First-principles data

HISS run on CrMo6Ti (Cmmm) finished: calculated band gap = 0.00 eV
SevenNet-l3i5+D3(BJ) (machine-learned potential) run on ClLiO2 (P4_2/ncm) finished: volume = 13.7 Å³ per atom [observed: volume 14.35 Å³/atom (293 K, diffraction)]
r2SCAN run on gamma-Ti3O5 (C2/c) finished: shortest distance from Ti to its first shell of neighbours = 1.884 Å, longest distance from Ti to its first shell of neighbours = 2.166 Å
MN12-SX run on MgWN2 (P63/mmc), -1% biaxial strain in the (0001) plane finished: calculated band gap = 1.87 eV
r2SCAN run on Cu3Mo (Pmmn) finished: formation energy = 0.37 eV per atom
LDA run on IrNi3Ge2Si2 (Amm2) finished: density of states within about 0.2 eV of the Fermi level = 0.192 states/eV per atom
PBEsol run on Co4MnNi4 (I4/mmm) finished: density of states within about 0.2 eV of the Fermi level = 1.256 states/eV per atom, spin polarisation near the Fermi level = -49.33 %, shear modulus (Hill average) = 99.47 GPa, Young's modulus (Hill average) = 257.4 GPa, elastic constant C11 = 383.1 GPa, elastic constant C12 = 71.99 GPa
HSE06 run on CoFe2Ni4 (Imm2) finished: density of states within about 0.2 eV of the Fermi level = 0.321 states/eV per atom, spin polarisation near the Fermi level = -40.99 %, largest spin moment on one atom = 3.276 μB
r2SCAN run on F4K2O2Te (I4/m), fixed Rb2TeO2F4 cell finished: mean distance to the nearest neighbour = 2.101 Å, mean distance from the K site to its 8 nearest neighbours = 2.932 Å
Stillinger-Weber (force field) run on HgZn6Te7 (R3m) finished: volume = 29.1 Å³ per atom
PBEsol run on B4BiP2Sb (P3m1) finished: formation energy = 0.27 eV per atom
rev-vdW-DF2 run on Cl2CuO2Pb2 (I4/mmm) finished: formation energy = -1.15 eV per atom
LDA run on tetragonal OPb finished: calculated band gap = 1.19 eV [observed: band gap 1.96 eV (α, direct)]
r2SCAN run on IrO6Sr2Zr (C2/m) (remark: doubtful: two programs disagree under PBEsol) finished: spin polarisation near the Fermi level = -90.76 %
HSE06+D3 run on GeH4 (I-43m) (remark: doubtful: two programs disagree under rev-vdW-DF2) finished: mean electron effective mass = 1.36 electron masses
SOGGA run on Au2HfRh6 (Immm) finished: formation energy = -0.22 eV per atom